Calculated properties

formula & symmetry & case & functional & remark & result & experiment \\
\hline
wurtzite MgTe & P6$_3$mc, No. 186 & neutral magnesium vacancy defect (v$_{Mg}$), supercell of 36 atoms & HSE & - & calculated largest E$_g$ near the Fermi energy 2.490 eV; calculated energy gap between occupied and unoccupied states 0.108 eV; maximum local spin moment 0.298 μB & undoped MgTe (β, wurtzite, P63mc): band gap 3.49 eV (direct) \\
orthorhombic GaInN$_2$ & Pmc2$_1$, No. 26 & - & PET-OMat-S+D3(BJ) (machine-learned potential) & - & mean atomic volume 13 Å^3/atom & - \\
tetragonal Sn$_2$Hf$_4$SiGeO$_{16}$ & P$\bar{4}$m2, No. 115 & - & MACE-MPA-0 (machine-learned potential) & doubtful: the cell and its end members may not have kept one structure & E$_{mix}$ (ref. Hf$_2$SnSiO$_8$ and Hf$_2$SnGeO$_8$, both I$\bar{4}$m2) 1.197 meV per atom & - \\
IrTaTe$_4$ & - & niobium dopant on a tantalum site (Nb$_{Ta}$) in a sheet, with 16.7% niobium & optB88-vdW & - & electron affinity 4.5 eV & - \\
SnSSe & - & Cl substituting for S in a sheet, 25% Cl & GGA-PBEsol & doubtful: the k-mesh, or the interpolation on it, may be too coarse & workfunction 5.3 eV & - \\
orthorhombic MgSrF$_4$ & Cmc2$_1$, No. 36 & - & GGA-PBE & - & mean atomic volume 14 Å^3/atom & MgSrF4 (P21): volume 13.31 Å³/atom (298 K, diffraction) \\
B1 ZrN & - & (001) facet, thickness t = 6.8 Å & GGA-PBEsol & - & density of electronic states g(E) within roughly 0.2 eV on either side of the Fermi level 0.319 states/eV per atom & - \\
Ti3Sn3N8 & P-6 & C substituting for N (next to 3 Ti), 12.5% C & GGA-PBE & - & cell length a 8.795 Å; lattice parameter c 3.342 Å; average distance from the impurity site to the 3 nearest atoms 2.025 Å; per-atom volume change ΔV/V$_0$ 2.592 % & - \\
r-BN & R3m, No. 160 & 2D sheet, layer count 3 & r²SCAN & doubtful & electron affinity 1.3 eV & BN (cubic, F-43m): electron affinity -0.3 eV \\
L12 Pd$_3$Ti & - & (111) facet, thickness t = 4.5 Å & GGA-PBEsol & - & γ$_{surf}$ 1.9 J/m2 & - \\
α-Sn & Fd$\bar{3}$m, No. 227 & (001) facet, H-terminated 8.3 Å slab & PET-OMAD-S (machine-learned potential) & - & surface energy referenced to the bulk and molecular H$_2$ 0.642 J/m2 & - \\
1T-TiS$_2$ & P$\bar{3}$m1, No. 164 & neutral native titanium interstitial (Ti$_{i}$), biaxially strained by +1.5% in the (0001) plane, supercell of 27 atoms, sulfur-rich & rSCAN & doubtful: it includes the strain energy of another functional's geometry & defect formation energy 1.7 eV & - \\
Co2GeSi & P21 & (001) surface, 4.5 Å film & GGA-PBE & doubtful: it includes the strain energy of another functional's geometry & γ$_{surf}$ 1.7 J/m2 & - \\
trigonal FeLiSSe & P3m1, No. 156 & (11$\bar{2}$0) facet, thickness t = 7.0 Å & GGA-PBEsol & doubtful & density of electronic states g(E) within roughly 0.2 eV on either side of the Fermi level 0.774 states/eV per atom & - \\
rhombohedral Mg$_2$Ag$_2$CO & R3m, No. 160 & phosphorus dopant on a carbon site (P$_{C}$), at a (0001) biaxial strain of -0.8% (ordered structure's axes), site fraction 1/4 & GGA-PBE & doubtful: it includes the strain energy of another functional's geometry & substitutional energy -2.2 eV & - \\
In$_2$GaAlN$_4$ & Cm & - & GGA-PBE & - & cell length a 12.36 Å; lattice constant b 3.361 Å; lattice parameter c 5.865 Å & - \\
Ta2O5 & Pbam & Hf substituting for Ta, 1 in 8 & HSE & doubtful & total spin moment per cell 0.000 μB; maximum local spin moment 0.126 μB & - \\
PbCl2-type BaCl$_2$ & - & (001) facet, thickness t = 14.0 Å & rev-vdW-DF2 & - & calculated bandgap 4.9 eV & - \\
cubic IrSi & P2$_1$3, No. 198 & neutral iridium antisite on the silicon site (Ir$_{Si}$), in the iridium-rich limit, using a cell of 32 atoms & PET-OMAD-S+D3(BJ) (machine-learned potential) & - & defect formation energy 1.3 eV & - \\
In5P2AsSb2 & R3m & - & GGA-PBEsol & - & ΔH$_f$ -0.1 eV/atom & - \\
Hg2STe & R3m & (11-20) surface, 8.8 Å film & AM05 & - & electron affinity 4.1 eV & - \\
orthorhombic Sn$_2$Au$_2$CuAg & Immm, No. 71 & - & GGA-PBE & - & ΔH$_f$ -0.1 eV/atom & - \\
monoclinic SnHfS$_2$Se$_2$ & P2/m, No. 10 & 2D sheet, layer count 2 & SevenNet-0+D3(BJ) (machine-learned potential) & - & cleaving energy 0.4 J/m2 & - \\
trigonal GaInSe$_2$ & P3m1, No. 156 & 2D sheet, layer count 2 & PBE+D3(BJ) & - & cleaving energy 0.3 J/m2 & - \\